At the OFR2 level, ZnZrF6 in P-31c, No. 163 shows a volume per atom of 13.5 Å3/atom.

At the GFN1-xTB (tight binding) level, Ga2AlP3 in Cm, No. 8 (Cm order with 50% unlike pairs) shows a volume per atom of 22.1 Å3/atom.

Experimentally, unstrained Ag2VPO6 (C2/m) has a volume of 12.33 Å³/atom (diffraction). According to PET-MAD-S 1.6 (machine-learned potential), Ag2VPO6 in C2/m, No. 12 (+2% biaxial strain in the (100) plane) has a volume per atom of 12.6 Å3/atom.

At the PBEsol level, Ra2LaOsO6 in Fm-3m (+2% biaxial strain in the (001) plane) shows a volume per atom of 16.5 Å3/atom.

When unstrained CrB2 (P6/mmm) is measured, the volume is 7.82 Å³/atom (diffraction). According to rVV10, AlB2-type CrB2 (+0.5% uniaxial strain along [0001]) has a volume per atom of 7.7 Å3/atom.

At the PBEsol level, Na4UO5 in I4/m, No. 87 (+1.5% uniaxial strain along [001]) shows a volume per atom of 13.1 Å3/atom.

Experiment gives SiO2 (P3221) a volume of 12.56 Å³/atom (diffraction). At the r²SCAN+D3(BJ)-ATM level, SiO2 in I41/amd, No. 141 (started as I41/amd) shows a volume per atom of 19.9 Å3/atom.

At the PBEsol+U level, BeMnO2 in I-42d, No. 122 (remark: not the ground state) shows a volume per atom of 9.8 Å3/atom.

According to PET-OMat-S (machine-learned potential), CrFe2Ru in I4/mmm, No. 139 has a volume per atom of 11.9 Å3/atom.

According to PBEsol, CdHfF6 in P4/mmm has a volume per atom of 19.6 Å3/atom.

At the PBEsol+D3 level, Ba2C3 in Pnnm, No. 58 shows a volume per atom of 22.4 Å3/atom.

At the r²SCAN level, AgZrPd2 in P63/mmc, No. 194 shows a volume per atom of 17.9 Å3/atom.

At the PET-OMat-S (machine-learned potential) level, LuAuSnS3 in Cmcm shows a volume per atom of 24.2 Å3/atom.

According to HSE06, Sr2YScCu4Zn4 in C2/m, No. 12 has a volume per atom of 21.4 Å3/atom.

At the HSE03 level, BaSr3Pd in I4mm shows a volume per atom of 48.5 Å3/atom.

At the PBEsol level, FeMn3Pd3 in Cm, No. 8 (remark: not the ground state) shows a volume per atom of 14.0 Å3/atom.

According to PBEsol, Pb3Cd3SeTe5 in Cm has a volume per atom of 30.0 Å3/atom.

At the GFN1-xTB (tight binding) level, Sn3Ge2 in Imm2 (-0.5% uniaxial strain along [001]) shows a volume per atom of 28.8 Å3/atom.

At the PBEsol+D3 level, In2CS in I-42d shows a volume per atom of 20.4 Å3/atom.

According to r²SCAN-L, ordered Si0.5Ge0.5 in P-4m2, No. 115 has a volume per atom of 21.4 Å3/atom.

At the PBEsol+D3(BJ) level, ordered Cs0.5Rb0.5H in P4/mmm, No. 123 (+1.2% biaxial strain in the (110) plane) shows a volume per atom of 23.1 Å3/atom.

At the PBEsol level, Sc4GeSe3 in Fmmm, No. 69 shows a volume per atom of 19.9 Å3/atom.

At the r²SCAN+D3(BJ) level, Na6H4ClF in C2/m, No. 12 shows a volume per atom of 14.7 Å3/atom.

According to HSEsol+SOC, La3RhSe2 in I4/mmm has a volume per atom of 27.1 Å3/atom.